tetragonal dimolybdenum nitride, (001) biaxial strain, ε = -1.5% by PBEsol -> strain normal to the (001) plane 1.541 %
InGaP2 (P3m1), -2% uniaxial strain along [1-100] by PBE -> volume 23.4 Å³ per atom
C5Ge3Pb4Ta4 (P3m1) by LDA -> density of states within about 0.4 eV of the Fermi level 0.554 states/eV per atom
HfO8Si2Sn (I-4m2) by MACE-MPA-0 (machine-learned potential) -> volume 11.0 Å³ per atom
ordered Zr0.75Ti0.25O2 (I-42m), (110) biaxial strain, ε = -2% by PBEsol (remark: doubtful) -> hole mass (harmonic mean over directions) 1.633 m_e
H2NNa (P42/ncm) by optB88-vdW -> volume 9.5 Å³ per atom [experiment: H2NNa (Fddd): volume 11.79 Å³/atom (diffraction)]
B1 lanthanum nitride by PBEsol -> bulk modulus 129 GPa [experiment: bulk modulus 135 GPa (rocksalt (B1), powder, 300 K, high-pressure XRD)]
defect chalcopyrite mercury thiogallate (I-4), (001) in-plane biaxial strain of +1.5%, no out-of-plane cell relaxation by PBE -> computed band gap 1.72 eV [experiment: unstrained HgGa2S4 (I-4): band gap 2.84 eV (single crystal, photoelectric measurements)]
BrCsI2Pb (Pmmm), input space group Pmmm, No. 47 by GW (G0W0@PBE) -> computed band gap 3.17 eV
Ba3NiOP2 (P4/mmm) by PBE -> formation energy -1.09 eV per atom
Ni-Ti compound NiTi (P21/m), (010) biaxial strain, ε = -1.5% by r2SCAN (remark: without LO-TO splitting) -> highest zone-center phonon frequency 264 cm⁻¹
Y2O3 (yttrium oxide) (R-3c) by PBE0@PBE -> computed band gap 6.92 eV [experiment: Y2O3 (Ia-3): band gap 5.6 eV (approximate)]
ordered In1.5Al1.5BN4 (P3m1) by MACE-MPA-0 (machine-learned potential) -> formation energy -0.40 eV per atom
LaLuSc2O6 (lanthanum lutetium scandium oxide) (I-42m) by MACE-MPA-0 (machine-learned potential) -> formation energy -3.55 eV per atom
HgSeTe2Zn2 (P3m1), under 4 GPa by CHGNet 0.3.0 (machine-learned potential) (remark: doubtful: it relaxed to a cell whose proportions differ from the given one's by over 8%) -> volume 26.9 Å³ per atom
ordered Hf0.25Zr0.75N (C2/m), +0.8% uniaxial strain parallel to [010] by SevenNet-0 (machine-learned potential) -> volume 12.2 Å³ per atom
Fe-Co compound FeCo4 (I4/mmm), +1% uniaxial strain parallel to [100] by MEAM (force field) -> volume 11.3 Å³ per atom
Ga2InP2As (Imm2) by PET-MAD-S 1.6 (machine-learned potential) -> volume 22.7 Å³ per atom
NiAs-type NiTe (P63/mmc) by PET-OMat-S (machine-learned potential) -> volume 18.4 Å³ per atom [experiment: volume 18.15 Å³/atom (diffraction)]
MgCl2 (magnesium chloride), 2D sheet by r2SCAN -> hole mass (harmonic mean over directions) 0.991 m_e, mean in-plane Young's modulus of the sheet 41.07 N/m
ordered Hg0.5Zn0.5Se (P3m1), under 1.5 GPa by r2SCAN (remark: doubtful: the gap is so narrow that the bands may be crossed or inverted) -> computed band gap 0.11 eV
Pd3Pt2NiSi3 (palladium platinum nickel silicide) (Pm) by LDA (remark: doubtful: it includes the strain energy of another functional's geometry) -> formation energy -0.72 eV per atom
Se3TaTeW (P3m1), +2% uniaxial strain parallel to [1-100] by rev-vdW-DF2 -> density of states within about 0.2 eV of the Fermi level 0.580 states/eV per atom, energy relative to the unstrained cell 3.390 meV/atom, uniaxial stress, positive in tension 2.580 GPa
H6InO6Y (P-6) by LAK (remark: doubtful) -> hole mass (harmonic mean over directions) 1.281 m_e